At the r2SCAN level, O8 Pb1 Sc4 Sr1 [P-31m, trigonal] shows a volume of 17 Å³/atom.
At the PBEsol level, CdHgZn2Se4 [Pm] shows a volume of 25 Å³/atom.
At the PET-OMat-S (machine-learned potential) level, Ru1 Se1 Te1 Ti6 [P-62c, hexagonal] shows a volume of 17 Å³/atom.
At the r2SCAN level, ZrPb [I41/amd] shows a volume of 24 Å³/atom.
At the MACE-MPA-0 (machine-learned potential) level, Cr1 Te2 [Pnnm, orthorhombic] (biaxial ε∥ = +1%, (001) plane) (remark: not the ground state) shows a volume of 26 Å³/atom.
At the PBEsol level, Mg2 S3 Ta1 [P-3m1, trigonal] shows a volume of 16 Å³/atom.
At the r2SCAN+D3(BJ) level, Mo2 S4 Se2 W1 [P-6m2, hexagonal] shows a volume of 19 Å³/atom.
At the r2SCAN level, Cr5 Cs1 Se8 [C2/m, monoclinic] (external pressure of 1 GPa) shows a volume of 22 Å³/atom.
As measured, S1 Ti1 (R-3m) at ambient pressure has a volume of 14.86 Å³/atom (diffraction). At the HSE06 level, S1 Ti1 [P-6m2, hexagonal] (external pressure of 4 GPa) shows a volume of 14 Å³/atom.
According to PBEsol, K2TeBrCl5 [I4mm] has a volume of 29 Å³/atom.
According to HSE06+D3, C1 Se2 [Pnma, orthorhombic] (external pressure of 8 GPa) has a volume of 20 Å³/atom.
At the rev-vdW-DF2 level, C3 Ge1 Sn10 [R3m, rhombohedral] shows a volume of 23 Å³/atom.
At the PET-OMAD-S (machine-learned potential) level, Al1 Pt2 [Pmma, orthorhombic] (biaxial ε∥ = +1.5%, (001) plane) shows a volume of 15 Å³/atom.
According to r2SCAN, Ge1 Se1 Sn2 Te2 [P3m1, trigonal] (biaxial ε∥ = -2%, (0001) plane) has a volume of 29 Å³/atom.
According to r2SCAN+D3(BJ), C4H12F4O2Se2Sn2 [P-1, triclinic] (-2.4% [100] uniaxial strain) has a volume of 12 Å³/atom.
According to SevenNet-l3i5 (machine-learned potential), Co2 Cu7 [P-31m, trigonal] has a volume of 11 Å³/atom.